Simulation summary

In2Ga6Se7S (P3m1) by r2SCAN+D3(BJ) => average volume per atom 25.4 Å³/atom
orthorhombic Al<sub>4</sub>HfO<sub>10</sub>Ti (Amm2) by HSE06 hybrid DFT (remark: doubtful: the cell and its end members may not have kept one structure) => E<sub>mix</sub> (ref. Al<sub>2</sub>TiO<sub>5</sub> and Al<sub>2</sub>HfO<sub>5</sub>, both Cmcm) 3.423 meV per atom
cubic Laves phase Cr<sub>2</sub>Nb, +0.8% uniaxial strain along [001] by HSE06 hybrid DFT => average volume per atom 13.5 Å³/atom [measured: unstrained Cr2Nb (Fd-3m): volume = 14.13 Å³/atom (diffraction)]
Sc2Ag3 (I4/mmm), at 2.5 GPa by DFT (PBEsol) => electronic DOS in a window of about ±0.2 eV centered on the Fermi energy 0.663 states/eV per atom